tetragonal IrPtSn₄ (P4/mmm, tetragonal), (1 0 1) surface, film 7.4 angstroms in thickness by HSE06 -> calculated band-gap energy 0.0 eV
hexagonal Sr₂PdCuAs₂ (P6̄m2, hexagonal), (112̄0) surface, film 8.4 angstroms in thickness by PBEsol -> workfunction 3.7 eV
MoNi2Si3 (Pmc21), V substituting for Mo, 1 in 4 by r2SCAN -> near-Fermi-level density of states (DOS, window half-width ≈ 0.4 eV) 0.269 states/eV per atom
tetragonal Fe₂HfF₈ (I4̄2m, tetragonal), (1 1 0) surface, film 7.0 angstroms in thickness by SOGGA -> E_vac − E_VBM 5.5 eV
hexagonal Bi₃Se₃O (P6₃/m, hexagonal), (0001) surface, film 6.0 angstroms in thickness by r2SCAN+rVV10 -> near-Fermi-level density of states (DOS, window half-width ≈ 0.2 eV) 0.464 states/eV per atom
Co2Pd (P-62m) by optPBE-vdW -> near-Fermi-level density of states (DOS, window half-width ≈ 0.2 eV) 0.884 states/eV per atom, spin polarization near EF -71.13 %, largest local magnetic moment (spin contribution) 1.762 μB
tetragonal YNb₂Ru₃ (P4/mmm, tetragonal), neutral Nb self-interstitial, pure-element reservoirs, 24-atom supercell by r2SCAN -> ΔEf 5.5 eV
Hf2FePtSb2 (I-42d), neutral Hf-on-Fe antisite, 24-atom cell by PBEsol (remark: doubtful: the moment doesn't fit the electron count, so bands are partly filled on this k-mesh) -> total spin magnetic moment of the cell 3.463 μB, largest local magnetic moment (spin contribution) 0.706 μB
BiSbTe₂Se, 2D sheet by r2SCAN -> a 4.265 Å, b lattice parameter 7.379 Å, vertical height h between the lowest and highest atoms 7.623 Å
triclinic bismuth orthotantalate (BiTaO₄) (P1̄, triclinic), Ce incorporated on the Ta sublattice (site 1 of 2), site fraction 1/4 by r2SCAN -> calculated maximum gap around the Fermi energy 1.232 eV, calculated HOMO-LUMO gap 0.152 eV; vs experiment: undoped BiTaO4 (P-1): band gap = 3.06 eV (powder, UV-vis diffuse reflectance)
tetragonal silver mercuric iodide (Ag₂HgI₄) (I4̄2m, tetragonal), (1 0 1) surface, film 17.0 angstroms in thickness by PET-MAD-S 1.6 (machine-learned potential) -> surface formation energy 0.1 J/m²
tetragonal HfCoAl₂ (P4/mmm, tetragonal), Ta incorporated on the Hf sublattice, site fraction 1/8 by optB86b-vdW (remark: doubtful) -> total spin magnetic moment of the cell 3.065 μB
Y2Sc3InN6 (Pm) by LDA -> calculated maximum gap around the Fermi energy 0.341 eV, calculated HOMO-LUMO gap 0.341 eV
tetragonal Mo₂RuNi (I4/mmm, tetragonal), (1 0 0) surface, film 7.6 angstroms in thickness by HISS -> workfunction 4.4 eV
V2Ni8AlGa (P-1) by PBEsol (remark: doubtful: it relaxed to a cell whose proportions differ from the given one's by over 8%) -> average volume per atom 11 Å³ per atom
Pd2Ni (I4/mmm), (001) surface, 16.3 Å film by r2SCAN -> workfunction 4.9 eV
orthorhombic Y₃AlInN₅ (Imm2, orthorhombic) by PBEsol (remark: doubtful: the cell and its end members may not have kept one structure) -> enthalpy of mixing ΔH_mix from the Immm end members Y₃In₂N₅ and Y₃Al₂N₅ 2.573 meV/atom
hexagonal Hf₆MnAs₂ (P6̄2m, hexagonal), Si incorporated on the As sublattice, site fraction 1/6 by PET-OMat-S (machine-learned potential) -> energy of substitution 0.4 eV
cubic Ta₂Co₆B (Fm3̄m, cubic), (1 1 1) surface, film 16.9 angstroms in thickness by PBEsol -> mean nearest-neighbour distance 2.048 Å, film thickness (nucleus to nucleus) 14.81 Å, minimum nearest-neighbour distance 1.887 Å
Zr3Pt3AlGa2 (Amm2) by PET-OMAD-S (machine-learned potential) -> formation energy per atom -1.0 eV atom⁻¹
rhombohedral In₃GaP₂As₂ (R3m, rhombohedral), Sb incorporated on the As sublattice (site 3 of 4), site fraction 1/12 by r2SCAN -> a 4.181 Å, c 82.24 Å, average distance from the dopant site to its 4 nearest neighbors 2.698 Å, relative change in volume per atom 0.991 %
AlInV2O8 (C2/m) by revTPSS (remark: doubtful: it includes the strain energy of another functional's geometry) -> formation energy per atom -2.2 eV atom⁻¹
Ba2SrAg3O6 (C2/m) by MACE-MPA-0 (machine-learned potential) -> G_Hill 39.55 GPa, Young's modulus (Voigt–Reuss–Hill average) 100.4 GPa, highest Γ-point phonon frequency of the simulation cell 434.4 1/cm, enthalpy of mixing ΔH_mix from the P4/mmm end members SrAgO₂ and BaAgO₂ 6.747 meV/atom, Poisson's ratio (Voigt–Reuss–Hill average) 0.270, longitudinal sound velocity vl (polycrystalline) 4.418 km s⁻¹
monoclinic TaOCl₂Br (C2/m, monoclinic) by DD-r2SCANH -> calculated maximum gap around the Fermi energy 4.769 eV, calculated HOMO-LUMO gap 4.769 eV